Simulation summary

TiAl5TaCr2 intermetallic (Cm) | DFT-PBEsol | DOS within ~0.2 eV of EF: 0.606 states/eV per atom
rocksalt cadmium oxide, (001) biaxial strain, ε = -2% | DFT-PBEsol | DOS within ~0.2 eV of EF: 0.129 states/eV per atom | energy difference ΔE with respect to the unstrained lattice: 7.392 meV per atom | average in-plane stress (σxx + σyy)/2 (tensile > 0): -4.846 GPa
Zr2MoGe2 (P4/mbm) | DFT-PBEsol | DOS within ~0.2 eV of EF: 0.334 states/eV per atom | GH: 96.56 GPa | Young's modulus E in the Hill approximation: 242.7 GPa | C13: 103.1 GPa | C33: 251.2 GPa | C44: 125.4 GPa
cubic niobium-tin, ε_[001] = +2.4%, uniaxial | optB86b-vdW | DOS within ~0.2 eV of EF: 1.244 states/eV per atom
ZrMnIr (Imma) | DFT-PBEsol | DOS within ~0.2 eV of EF: 0.982 states/eV per atom | largest single-site spin moment (m_max): 2.155 μ_B
FeMnPt4Ni4 intermetallic (P4mm) | HSE12s (remark: not the ground state; doubtful: the cell isn't fully relaxed) | DOS within ~0.2 eV of EF: 0.247 states/eV per atom | spin polarization near the Fermi level: -25.55 % | largest single-site spin moment (m_max): 4.465 μ_B
CrRh6Ag intermetallic (P4/mmm) | AM05 | DOS within ~0.2 eV of EF: 1.065 states/eV per atom | spin polarization near the Fermi level: 11.67 % | largest single-site spin moment (m_max): 0.733 μ_B
Au2InGa2 intermetallic (P63/mmc) | rev-vdW-DF2 | DOS within ~0.2 eV of EF: 0.345 states/eV per atom
V2TeSe6 (P-31m) | BEEF-vdW | DOS within ~0.2 eV of EF: 1.075 states/eV per atom | spin polarization near the Fermi level: 91.67 % | largest single-site spin moment (m_max): 1.409 μ_B
Sr2FeNbO6 (C2/m) | MS-PBEl (remark: not the ground state) | DOS within ~0.2 eV of EF: 0.458 states/eV per atom | spin polarization near the Fermi level: -100 % | largest single-site spin moment (m_max): 0.881 μ_B
Ti3MoAl2 intermetallic (P-3m1), ε_[0001] = +0.75%, uniaxial | DFT (LDA) (remark: doubtful: the average over energy may be far from the value at the Fermi level itself, and can even change the other way) | DOS within ~0.2 eV of EF: 0.487 states/eV per atom
Ir3AgCu4 (Cm), +1% biaxial strain in the (001) plane | DFT-PBEsol | DOS within ~0.2 eV of EF: 1.052 states/eV per atom | energy difference ΔE with respect to the unstrained lattice: 2.436 meV per atom | average in-plane stress (σxx + σyy)/2 (tensile > 0): 2.856 GPa
Cr2Rh2CoNi (Pm) | vdW-DF2 | DOS within ~0.2 eV of EF: 1.324 states/eV per atom
Mo2IrCo5 intermetallic (Amm2) | SCAN | DOS within ~0.2 eV of EF: 0.545 states/eV per atom | spin polarization near the Fermi level: 18.69 % | largest single-site spin moment (m_max): 1.168 μ_B
indium copper antimonide InCu2Sb (P21/m) | SG4 | DOS within ~0.2 eV of EF: 0.319 states/eV per atom
Sn3Si2 (R-3m), -2% biaxial strain in the (0001) plane | SCAN | DOS within ~0.2 eV of EF: 0.082 states/eV per atom
Cr2Mo3C2N3 (I4mm) | DFT-PBEsol | DOS within ~0.2 eV of EF: 0.572 states/eV per atom | spin polarization near the Fermi level: 29.44 % | largest single-site spin moment (m_max): 2.407 μ_B
Ca8Co intermetallic (Fm-3m), ε_[110] = -0.75%, uniaxial | DFT-r2SCAN (remark: doubtful) | DOS within ~0.2 eV of EF: 0.752 states/eV per atom
WRu4NiAl2 intermetallic (R-3m), (10-10) biaxial strain, ε = +2.4% | DFT-r2SCAN | DOS within ~0.2 eV of EF: 0.678 states/eV per atom | energy difference ΔE with respect to the unstrained lattice: 21.48 meV per atom | average in-plane stress (σxx + σyy)/2 (tensile > 0): 10.22 GPa
silver selenide AgSe (I4/m), ε_[001] = +1.2%, uniaxial | DFT-PBEsol | DOS within ~0.2 eV of EF: 0.324 states/eV per atom | energy difference ΔE with respect to the unstrained lattice: 1.377 meV per atom | longitudinal stress in uniaxial tension (+) or compression (−): 1.436 GPa
Ge7C (Pmm2), +3% biaxial strain in the (010) plane | OFR2 | DOS within ~0.2 eV of EF: 0.078 states/eV per atom
NiCo6Al intermetallic (P4/mmm) | DFT (LDA) | DOS within ~0.2 eV of EF: 1.503 states/eV per atom | spin polarization near the Fermi level: -66.44 % | largest single-site spin moment (m_max): 1.558 μ_B
Ba3SrMg4 (P4/mmm), +3% uniaxial strain along [001], other dimensions held | DFT (LDA) | DOS within ~0.2 eV of EF: 0.769 states/eV per atom | longitudinal stress in uniaxial tension (+) or compression (−): 0.886 GPa
indium copper gallium fluoride InCuGaF6 (P312) | DFT-PBEsol (remark: doubtful: a missing or small moment may come from starting with too little spin, or none) | DOS within ~0.2 eV of EF: 0.390 states/eV per atom
In4NSb3 (Pmm2) | DFT-PBEsol | DOS within ~0.2 eV of EF: 0.144 states/eV per atom
Hf4Fe3Ir intermetallic (P4/mmm) | TASK | DOS within ~0.2 eV of EF: 0.613 states/eV per atom | largest single-site spin moment (m_max): 2.238 μ_B
Pd3Co (P63/mmc) | DFT-PBEsol | DOS within ~0.2 eV of EF: 1.391 states/eV per atom | spin polarization near the Fermi level: -73.90 % | largest single-site spin moment (m_max): 2.083 μ_B [measured: Pd3Co (alloy, Fm-3m): ordered moment 2 μB (for Co, neutron diffuse scattering)]
lead manganese rhenium oxide Pb2MnReO6 (Fm-3m) | DFT-PBEsol (remark: doubtful) | DOS within ~0.2 eV of EF: 0.396 states/eV per atom | spin polarization near the Fermi level: -16.76 % | largest single-site spin moment (m_max): 3.256 μ_B
Ti5Co intermetallic (P4/mmm) | optB88-vdW | DOS within ~0.2 eV of EF: 1.217 states/eV per atom | spin polarization near the Fermi level: -2.30 % | largest single-site spin moment (m_max): 0.315 μ_B
Zr2GeP3 (P-4m2) | N12-SX | DOS within ~0.2 eV of EF: 0.224 states/eV per atom
Sc2MnRh3 (P-3m1) | SCAN | DOS within ~0.2 eV of EF: 0.295 states/eV per atom | spin polarization near the Fermi level: 0.50 % | largest single-site spin moment (m_max): 4.070 μ_B
NbMoW5 intermetallic (Cm), (001) biaxial strain, ε = -1.5% | DFT-r2SCAN | DOS within ~0.2 eV of EF: 0.379 states/eV per atom | energy difference ΔE with respect to the unstrained lattice: 10.76 meV per atom | average in-plane stress (σxx + σyy)/2 (tensile > 0): -7.076 GPa